First-principles data

When Ta$_3$Ni$_4$ in I4/mmm, tetragonal is calculated with DFT (r2SCAN), the density is 13.49 g/cm³, the cohesive energy is 6.34 eV/atom and the states at Fermi level is 0.47 per eV per atom.
We ran DFT (r2SCAN) on the Ir-Bi compound IrBi2 in C2/m and found that its magnetic moment is 0.00 μB per atom.
When GdTiO$_3$ in Pnma, orthorhombic is calculated with DFT (r2SCAN), the magnetic moment is 1.20 μB per atom. Measurements on GdTiO3 (Pnma) find a net moment of 1.2 μB/atom (by magnetometry, on a single crystal).
We ran hybrid DFT (HSE06) on IrI2Cl in C2/m and found that its calculated least direct gap is 2.38 eV.